Simulation summary

Within r2SCAN, tetragonal Co2NiAl in P4/mmm, No. 123 (uniaxial strain ε = -2% along [110]) is found to have a lattice constant a of 3.396 Å, a lattice constant c of 3.859 Å, a density of 7.596 g/cm³, a mean distance to the nearest neighbour of 2.376 Å, a shortest distance from Al to its first shell of neighbours of 2.376 Å and a longest distance from Al to its first shell of neighbours of 2.570 Å.
Within r2SCAN, rhombohedral ScAl2CNO in R-3m, No. 166 is found to have a lattice constant a of 3.226 Å, a lattice constant c of 44.40 Å, a density of 3.508 g/cm³ and a mean distance to the nearest neighbour of 1.968 Å.
rhombohedral Cu2SnCl6 in R3, No. 146 ((0001)-plane biaxial strain: -1.5%) was studied in r2SCAN+D3(BJ), where its lattice constant a equals 6.259 Å, its lattice constant c equals 17.79 Å, its density equals 3.785 g/cm³, its mean distance to the nearest neighbour equals 2.239 Å, its shortest distance from Cl to its first shell of neighbours equals 2.207 Å and its longest distance from Cl to its first shell of neighbours equals 2.212 Å.
Within PBEsol, rhombohedral Ca2NBr in R-3m, No. 166 is found to have a lattice constant a of 3.668 Å, a lattice constant c of 20.46 Å, a density of 3.636 g/cm³, a mean distance to the nearest neighbour of 2.593 Å and a mean distance from Ca to its 3 nearest neighbours of 2.440 Å. Experimentally, it has a = 3.717, c = 21.558 Å.
monoclinic LaAs2 in P21/c, No. 14 was studied in PBEsol, where its lattice constant a equals 4.183 Å, its lattice constant b equals 6.834 Å, its lattice constant c equals 10.64 Å, its density equals 6.599 g/cm³, its mean distance to the nearest neighbour equals 2.669 Å and its β of the conventional cell equals 107.1 °. When LaAs2 (high-temperature LaAs2 type (above 750 C), C2/c) is measured, the density is 6.389 g/cm³ (B2/b setting, gamma = 135.16 deg, X-ray diffraction).
B2Cl3I3 in Pm (at 4.5 GPa) was studied in HSE06+D3, where its lattice constant a equals 6.096 Å, its lattice constant b equals 6.255 Å, its lattice constant c equals 6.164 Å, its density equals 4.086 g/cm³, its mean distance to the nearest neighbour equals 1.860 Å and its shortest distance from Cl to its first shell of neighbours equals 1.714 Å.
cubic Pt3Rh in Pm-3m, No. 221 (at 4 GPa) was studied in r2SCAN, where its lattice constant a equals 3.887 Å, its density equals 19.45 g/cm³, its mean distance to the nearest neighbour equals 2.749 Å, its shortest distance from Pt to its first shell of neighbours equals 2.749 Å, its longest distance from Pt to its first shell of neighbours equals 2.749 Å and its change in volume equals -1.398 %.
Within r2SCAN, rhombohedral Al2AsSb in R3m, No. 160 (uniaxial strain ε = +3% along [0001]) is found to have a lattice constant a of 4.168 Å, a lattice constant c of 21.21 Å, a density of 3.912 g/cm³, a mean distance to the nearest neighbour of 2.543 Å, a shortest distance from Sb to its first shell of neighbours of 2.625 Å and a longest distance from Sb to its first shell of neighbours of 2.718 Å.
Within r2SCAN, tetragonal TaRhNi2 in P4/mmm, No. 123 is found to have a lattice constant a of 3.697 Å, a lattice constant c of 3.778 Å, a density of 12.90 g/cm³ and a mean distance to the nearest neighbour of 2.614 Å.
InGa5As6 in P31m (-1.5% uniaxial strain along [11-20]) was studied in HSE06, where its lattice constant a equals 7.026 Å, its lattice constant c equals 6.691 Å, its density equals 5.354 g/cm³, its mean distance to the nearest neighbour equals 2.460 Å, its shortest distance from As to its first shell of neighbours equals 2.428 Å and its longest distance from As to its first shell of neighbours equals 2.629 Å.
Within r2SCAN+D3(BJ), orthorhombic SiO2 in Ibam, No. 72 (at 6 GPa) is found to have a lattice constant a of 4.901 Å, a lattice constant b of 5.648 Å, a lattice constant c of 4.662 Å, a density of 3.093 g/cm³, a mean distance to the nearest neighbour of 1.649 Å and a mean distance from the O site to its 2 nearest neighbours of 1.649 Å. When SiO2 (amorphous, fused quartz fiber) at ambient pressure is measured, the density is 2.2 g/cm³.
hexagonal Sc2PBi in P63/mmc, No. 194 (at 1.5 GPa) was studied in r2SCAN, where its lattice constant a equals 3.894 Å, its lattice constant c equals 13.54 Å, its density equals 6.164 g/cm³, its mean distance to the nearest neighbour equals 2.741 Å, its shortest distance from Bi to its first shell of neighbours equals 2.985 Å and its longest distance from Bi to its first shell of neighbours equals 2.985 Å.
Within r2SCAN, K6Hg3O in C2/m is found to have a lattice constant a of 13.20 Å, a lattice constant b of 7.823 Å, a lattice constant c of 7.235 Å, a density of 3.813 g/cm³, a mean distance to the nearest neighbour of 2.675 Å and a β of the conventional cell of 96.51 °.
Within r2SCAN, cubic Pd2CuAs in Fm-3m, No. 225 is found to have a lattice constant a of 6.124 Å, a density of 10.16 g/cm³ and a mean distance to the nearest neighbour of 2.652 Å.
Within r2SCAN, Hg3STe2 in Imm2 is found to have a lattice constant a of 4.506 Å, a lattice constant b of 13.54 Å, a lattice constant c of 6.312 Å, a density of 7.668 g/cm³ and a mean distance to the nearest neighbour of 2.662 Å.
orthorhombic S in Cmme, No. 67 (at 1 GPa) was studied in HSE06+D3, where its lattice constant a equals 3.816 Å, its lattice constant b equals 9.668 Å, its lattice constant c equals 5.111 Å, its density equals 2.259 g/cm³, its mean distance to the nearest neighbour equals 1.859 Å and its shortest distance from S to its first shell of neighbours equals 1.859 Å. In experiments on S (rhombic α, Fddd) at ambient pressure, the density is 2.07 g/cm³ (293 K).
CuC2N3 in Cmcm (+1% biaxial strain in the (010) plane) was studied in HSE06+D3, where its lattice constant a equals 3.613 Å, its lattice constant b equals 6.157 Å, its lattice constant c equals 15.79 Å, its density equals 2.451 g/cm³, its mean distance to the nearest neighbour equals 1.290 Å and its shortest distance from Cu to its first shell of neighbours equals 1.809 Å. As measured, CuC2N3 (Cmcm) has a = 3.563, b = 6.111, c = 15.259 Å (293 K, powder X-ray diffraction, on the paper's own axes).
trigonal HfSSe in P3m1, No. 156 was studied in r2SCAN+D3(BJ), where its lattice constant a equals 3.690 Å, its lattice constant c equals 18.13 Å, its density equals 6.743 g/cm³, its mean distance to the nearest neighbour equals 2.597 Å, its shortest distance from S to its first shell of neighbours equals 2.541 Å and its longest distance from S to its first shell of neighbours equals 2.554 Å.
GaAl3BP5 in R3m (-1% biaxial strain in the (0001) plane) was studied in r2SCAN, where its lattice constant a equals 3.712 Å, its lattice constant c equals 46.45 Å, its density equals 2.843 g/cm³, its mean distance to the nearest neighbour equals 2.234 Å, its shortest distance from P to its first shell of neighbours equals 1.959 Å and its longest distance from P to its first shell of neighbours equals 2.372 Å.
Within r2SCAN, rhombohedral Cd5Se4Te in R3m, No. 160 is found to have a lattice constant a of 4.398 Å, a lattice constant c of 53.84 Å, a density of 5.554 g/cm³ and a mean distance to the nearest neighbour of 2.670 Å.
tetragonal CaZnGa2Al in I-4m2, No. 119 was studied in r2SCAN, where its lattice constant a equals 4.159 Å, its lattice constant c equals 11.04 Å, its density equals 4.730 g/cm³, its mean distance to the nearest neighbour equals 2.657 Å, its shortest distance from Zn to its first shell of neighbours equals 2.578 Å and its longest distance from Zn to its first shell of neighbours equals 2.578 Å.
Within r2SCAN, orthorhombic K2PtS2 in Cmc21, No. 36 (at 2 GPa) is found to have a lattice constant a of 3.598 Å, a lattice constant b of 11.36 Å, a lattice constant c of 11.61 Å, a density of 4.724 g/cm³, a mean distance to the nearest neighbour of 2.664 Å and a shortest distance from K to its first shell of neighbours of 3.058 Å.
Within r2SCAN, tetragonal CuHg2GaS4 in I-4, No. 82 is found to have a lattice constant a of 5.663 Å, a lattice constant c of 10.97 Å, a density of 6.258 g/cm³ and a mean distance to the nearest neighbour of 2.363 Å.
orthorhombic YRhC2 in Amm2, No. 38 was studied in r2SCAN, where its lattice constant a equals 3.519 Å, its lattice constant b equals 4.666 Å, its lattice constant c equals 6.496 Å, its density equals 6.719 g/cm³ and its mean distance to the nearest neighbour equals 1.865 Å.
Within r2SCAN, Ag3BiS4 in I-42m is found to have a lattice constant a of 5.843 Å, a lattice constant c of 11.69 Å, a density of 5.500 g/cm³ and a mean distance to the nearest neighbour of 2.524 Å.
Within r2SCAN, monoclinic MgZn4Se3Te2 in Cm, No. 8 ((001)-plane biaxial strain: +1%) is found to have a lattice constant a of 13.97 Å, a lattice constant b of 4.224 Å, a lattice constant c of 10.23 Å, a density of 4.965 g/cm³, a mean distance to the nearest neighbour of 2.510 Å and a shortest distance from Zn to its first shell of neighbours of 2.456 Å.
Within PBEsol, monoclinic RhCu4 in C2/m, No. 12 is found to have a lattice constant a of 4.466 Å, a lattice constant b of 2.581 Å, a lattice constant c of 10.44 Å, a density of 9.952 g/cm³, a mean distance to the nearest neighbour of 2.519 Å and a mean distance from Rh to its 12 nearest neighbours of 2.595 Å.
orthorhombic Er2Ni2Al in Immm, No. 71 was studied in PBEsol, where its lattice constant a equals 4.106 Å, its lattice constant b equals 5.276 Å, its lattice constant c equals 8.242 Å, its density equals 8.908 g/cm³ and its mean distance to the nearest neighbour equals 2.618 Å.
Within r2SCAN, Mg2Pd3Zn in P4/mmm is found to have a lattice constant a of 2.996 Å, a lattice constant c of 10.08 Å, a density of 7.949 g/cm³ and a mean distance to the nearest neighbour of 2.680 Å.
Within r2SCAN, tetragonal IrNiCu in I4mm, No. 107 (at 5 GPa) is found to have a lattice constant a of 2.612 Å, a lattice constant c of 10.51 Å, a density of 14.56 g/cm³, a mean distance to the nearest neighbour of 2.501 Å, a shortest distance from Cu to its first shell of neighbours of 2.491 Å and a longest distance from Cu to its first shell of neighbours of 2.629 Å.
tetragonal In2SnSe in I-42d, No. 122 was studied in r2SCAN, where its lattice constant a equals 6.381 Å, its lattice constant c equals 13.03 Å, its density equals 5.349 g/cm³ and its mean distance to the nearest neighbour equals 2.779 Å.
tetragonal Mg2Sr in I41/amd, No. 141 was studied in PBEsol, where its lattice constant a equals 6.355 Å, its lattice constant c equals 9.055 Å, its density equals 2.474 g/cm³, its mean distance to the nearest neighbour equals 3.361 Å and its mean distance from Sr to its 16 nearest neighbours equals 3.777 Å.